Calculated properties

- CuPt-ordered Ga₀.₅Al₀.₅As, +2% biaxial strain in the (0001) plane, other dimensions held: PBE+D3(BJ) total energy per atom referenced to zero strain 9.375 meV/atom, average in-plane normal stress (+ tensile, − compressive) 3.166 GPa
- NiAgIn (space group P3m1): DFT-PBEsol lattice parameter a 4.430 angstrom, unit cell dimension c 5.524 angstrom, ρ_calc 9.953 g/cm3, mean NN distance 2.673 angstrom, shortest Ni nearest-neighbour distance 2.659 angstrom, longest center-to-vertex distance in the Ni coordination polyhedron 3.230 angstrom
- Mg₃Cd₄SeTe₆ (space group Cm), -2% biaxial strain in the (001) plane: HSE06@PBE calculated band gap Eg 2.00 eV
- Ba₂HfRuO₆ (space group P4/mmm), -1.6% biaxial strain in the (001) plane: DFT (r2SCAN) (remark: not the ground state) DOS near EF (about ±0.2 eV) 0.155 states/eV per atom, spin polarization near the Fermi level -86.35 %, maximum spin magnetic moment on a single atom 1.420 μ_B, average in-plane normal stress (+ tensile, − compressive) -5.924 GPa
- CaCu5-type SrCu₅ (space group P6/mmm), +4.5% biaxial strain in the (0001) plane: AM05 DOS near EF (about ±0.2 eV) 0.432 states/eV per atom, total energy per atom referenced to zero strain 23.05 meV/atom, average in-plane normal stress (+ tensile, − compressive) 5.399 GPa
- TiGe (space group P4/nmm): DFT-PBE (remark: doubtful: it includes the strain energy of another functional's geometry) formation energy -0.41 eV/atom
- K₂ZnF₂Cl₂ (space group I4/mmm): DFT-PBEsol effective mass of electrons 0.51 mₑ
- BaCoFeAs₂ (space group I-4m2), +2% biaxial strain in the (001) plane, other dimensions held: DFT-PBE DOS near EF (about ±0.2 eV) 0.620 states/eV per atom, total energy per atom referenced to zero strain 8.946 meV/atom, average in-plane normal stress (+ tensile, − compressive) 3.629 GPa
- ordered Zn₀.₅Hg₀.₅S (space group P-4m2), -0.75% uniaxial strain along [100]: DFT-PBEsol lowest q = 0 optical phonon frequency ν_opt (minus sign if imaginary) 40.81 cm-1
- AgSe (space group F-43m): DFT (LDA) DOS near EF (about ±0.2 eV) 0.806 states/eV per atom, ⟨vF⟩ 5.507 10⁵ m/s
- ordered Mg₀.₅Hg₀.₅S (space group R3m), -3.6% biaxial strain in the (0001) plane: HSE06@PBE calculated band gap Eg 1.75 eV
- SrCaHfSnO₆ (space group F-43m): revTPSS (remark: doubtful: it includes the strain energy of another functional's geometry) formation energy -2.78 eV/atom
- ordered Zn₀.₂₅Cd₀.₇₅O (space group P-43m), +2.25% uniaxial strain along [001]: DFT (r2SCAN) ρ_calc 6.364 g/cm3, mean NN distance 2.069 angstrom, shortest Cd nearest-neighbour distance 2.204 angstrom, longest center-to-vertex distance in the Cd coordination polyhedron 2.206 angstrom, mean transverse strain ε_trans -1.052 %
- Cd4HgSe5 (space group I-4): DFT-PBEsol Voigt–Reuss–Hill shear modulus 15.17 GPa, modulus of elasticity (Hill average) 41.47 GPa, single-crystal elastic constant C11 68.24 GPa, single-crystal elastic constant C12 41.27 GPa, single-crystal elastic constant C13 46.14 GPa
- α-cadmium diphosphide: HSE06@PBE calculated smallest direct gap 2.348 eV; vs experiment: CdP2 (P43212): band gap 2.06 eV (single crystal, 300 K)
- ordered MoS₁.₅Se₀.₅, sheet, -2.4% biaxial strain in its plane: DFT (LDA) (remark: doubtful) EA 4.45 eV
- ordered Hf₀.₅Zr₀.₅O₂ (space group P-4m2), at 4 GPa: DFT-PBE cell volume per atom 11.1 A^3/atom
- InGa₃N₃As (space group P3m1): optB88-vdW cell volume per atom 15.8 A^3/atom
- SiO2 (space group C2): DFT-PBE shortest Si nearest-neighbour distance 1.616 angstrom, longest center-to-vertex distance in the Si coordination polyhedron 1.652 angstrom
- ordered Zr₀.₅Ti₁.₅Te₂P, sheet, +4.5% biaxial strain in its plane: DFT-PBEsol workfunction 5.23 eV
- In2Ga5P7 (space group R3m), +3% uniaxial strain along [1-100]: GFN1-xTB (tight binding) total energy per atom referenced to zero strain 5.975 meV/atom, σ (uniaxial, tension positive) 2.770 GPa
- TiCrC₂ (space group R-3m), +1.5% biaxial strain in the (11-20) plane, other dimensions held: DFT-PBEsol mean NN distance 2.072 angstrom, shortest C nearest-neighbour distance 2.053 angstrom, longest center-to-vertex distance in the C coordination polyhedron 2.144 angstrom
- Pt₂ZnSn (space group F-43m), at 4 GPa: DFT-PBEsol lowest q = 0 optical phonon frequency ν_opt (minus sign if imaginary) 101.9 cm-1
- HfNb2CN2 (space group P3m1), +1.5% biaxial strain in the (0001) plane: DFT (r2SCAN) DOS near EF (about ±0.2 eV) 0.383 states/eV per atom